Calculated properties

| compound | space group | system | method | remark | calculated minimum direct band gap [eV] | experiment |
|---|---|---|---|---|---|---|
| Ga5AlP3As3 | Cm | -2% uniaxial deformation along [100] | HSE06@PBE | - | 1.792 | - |
| NaTaS3 | C2/m | pressure: 2 GPa | PBE0@PBE | - | 2.749 | - |
| SnGeS2 | Cm | - | HSE06@PBE | - | 0.333 | - |
| BaAg2Se2 | P-3m1 | - | HSEsol | - | 1.468 | - |
| ZnTe | - | - | DFT (PBE) | - | 1.112 | band gap = 2.26 eV (298 K) |
| BN | P63/mmc | (0001)-plane biaxial strain: -0.5% | HSE06@PBE | - | 4.964 | BN (hexagonal (layered), P63/mmc): smallest direct gap = 6.42 eV (film, 300 K, photocurrent excitation spectroscopy) |
| W2SeTe3 | - | atomically thin sheet | HSE06@PBE | - | 1.677 | - |
| C3Si | P-4m2 | +1% biaxial strain in the (001) plane | revPBE | - | 1.714 | - |
| NaAs | P212121 | - | DFT (PBEsol) | doubtful: the cell may not be fully relaxed | 0.642 | - |
| Bi2ScLuO6 | P3m1 | - | DFT (PBE) | - | 1.721 | - |
| La4CuInO8 | C2/m | - | r2SCAN+rVV10 | - | 0.420 | - |
| BeHgZn2Te4 | C2 | +2.4% biaxial strain in the (001) plane | GLLB-SC | - | 1.316 | - |